{"compound": "scheelite-type SrMoO4", "space_group": "I41/a", "experimental value": "longitudinal speed of sound 5.079 km/s (Hill average from single-crystal elastic constants, ultrasonic pulse), Debye temperature 252 K (scheelite, from elastic constants)", "method": "DFT-r2SCAN", "longitudinal speed of sound [km/s]": 5.07, "Debye temperature [K]": 372}
{"compound": "pyrite FeS2", "space_group": "Pa-3", "experimental value": "longitudinal speed of sound 8.021 km/s (pyrite), transverse speed of sound 5.45 km/s (pyrite), Debye temperature 645 K (calorimetric, from T^3 region of heat capacity)", "method": "revPBE+D3", "longitudinal speed of sound [km/s]": 8.49, "transverse speed of sound [km/s]": 5.40, "Debye temperature [K]": 755}
{"compound": "Cu3Mg(OH)6Cl2", "space_group": "P-3m1", "method": "vdW-DF3-opt2", "longitudinal speed of sound [km/s]": 4.98, "transverse speed of sound [km/s]": 2.83, "Debye temperature [K]": 420}
{"compound": "bcc Ba", "experimental value": "longitudinal speed of sound 2.16 km/s, transverse speed of sound 1.28 km/s, Debye temperature 110 K (bcc)", "method": "BLYP", "longitudinal speed of sound [km/s]": 2.07, "transverse speed of sound [km/s]": 1.17, "Debye temperature [K]": 90.5}
{"compound": "FeGa3", "space_group": "P42/mnm", "experimental value": "Debye temperature 382 K (single crystal, calorimetric, T^3 term of heat capacity below 3 K)", "method": "rev-vdW-DF2", "longitudinal speed of sound [km/s]": 5.30, "transverse speed of sound [km/s]": 3.12, "Debye temperature [K]": 407}
{"compound": "MgAl2O4 spinel", "space_group": "Fd-3m", "experimental value": "longitudinal speed of sound 9.794 km/s (spinel, single crystal, 298 K, natural spinel disordered by heat treatment, isotropic average from single-crystal elastic constants, resonant ultrasound), transverse speed of sound 5.471 km/s (spinel, single crystal, 298 K, Hill average from single-crystal elastic constants, ultrasonic pulse), Debye temperature 887 K (spinel, from elastic constants)", "method": "DFT-PBE", "longitudinal speed of sound [km/s]": 9.46, "transverse speed of sound [km/s]": 5.30, "Debye temperature [K]": 809}
{"compound": "phenakite-type Li2MoO4", "method": "DFT-r2SCAN", "longitudinal speed of sound [km/s]": 4.93, "transverse speed of sound [km/s]": 2.48, "Debye temperature [K]": 344}
{"compound": "rock-salt RbI", "space_group": "Fm-3m", "experimental value": "longitudinal speed of sound 2.245 km/s (298 K), transverse speed of sound 1.16 km/s (B1, polycrystal), Debye temperature 103 K (from elastic constants)", "method": "DFT-r2SCAN", "longitudinal speed of sound [km/s]": 2.30, "transverse speed of sound [km/s]": 1.26, "Debye temperature [K]": 107}
{"compound": "B1 RbF", "experimental value": "longitudinal speed of sound 3.416 km/s (rock salt, 295 K, Hill average of single-crystal constants, ultrasonic pulse), transverse speed of sound 1.828 km/s (rock salt, 295 K, Hill average of single-crystal constants, ultrasonic pulse), Debye temperature 215.1 K (rock salt, single crystal, 295 K, from elastic constants, Hill average of room-temperature elastic constants, ultrasonic pulse)", "method": "RPBE", "longitudinal speed of sound [km/s]": 3.17, "transverse speed of sound [km/s]": 1.81, "Debye temperature [K]": 202}
{"compound": "corundum-type Ti2O3", "space_group": "R-3c", "experimental value": "longitudinal speed of sound 8.523 km/s (α-Al2O3 type, 300 K, Hill average of single-crystal constants, ultrasonic pulse), transverse speed of sound 4.543 km/s (α-Al2O3 type, 296 K, Hill average of single-crystal constants, ultrasonic pulse), Debye temperature 691.7 K (α-Al2O3 type (trigonal), single crystal, 296 K, from elastic constants, from Hill average moduli, ultrasonic pulse)", "method": "vdW-DF-cx", "longitudinal speed of sound [km/s]": 8.64, "transverse speed of sound [km/s]": 4.37, "Debye temperature [K]": 671}
{"compound": "chalcopyrite CdGeAs2", "experimental value": "longitudinal speed of sound 3.78 km/s, Debye temperature 241 K (calorimetric, specific heat)", "method": "r2SCAN+D4", "longitudinal speed of sound [km/s]": 4.35, "transverse speed of sound [km/s]": 2.37, "Debye temperature [K]": 267}
{"compound": "NaI", "space_group": "Fm-3m", "experimental value": "longitudinal speed of sound 2.72 km/s (298 K), transverse speed of sound 1.518 km/s (NaCl structure, polycrystal, derived from elastic constants and density, VRH average), Debye temperature 164 K (rocksalt, calorimetric, low-temperature limit)", "method": "PBE+D3", "longitudinal speed of sound [km/s]": 2.92, "transverse speed of sound [km/s]": 1.65, "Debye temperature [K]": 169}
{"compound": "LuNiC2", "space_group": "Amm2", "experimental value": "LuNiC2 (monoclinic CDW superstructure, Cm): Debye temperature 500 K (single crystal, calorimetric, low temperature specific heat)", "method": "LAK", "longitudinal speed of sound [km/s]": 5.83, "transverse speed of sound [km/s]": 3.38, "Debye temperature [K]": 487}
{"compound": "Li2Pd3B", "space_group": "P4332", "experimental value": "Debye temperature 221 K (polycrystal, calorimetric, normal state in 7 T, relaxation calorimetry)", "method": "r2SCAN+D4", "longitudinal speed of sound [km/s]": 4.85, "transverse speed of sound [km/s]": 2.10, "Debye temperature [K]": 298}
{"compound": "half-Heusler LuPtBi", "space_group": "F-43m", "experimental value": "Debye temperature 190 K (cubic half-Heusler, calorimetric, specific heat)", "method": "BLYP", "longitudinal speed of sound [km/s]": 3.20, "transverse speed of sound [km/s]": 1.65, "Debye temperature [K]": 185}
{"compound": "FeTe2O5Br", "space_group": "P21/c", "method": "r2SCAN+U+rVV10", "longitudinal speed of sound [km/s]": 3.54, "transverse speed of sound [km/s]": 1.91, "Debye temperature [K]": 238}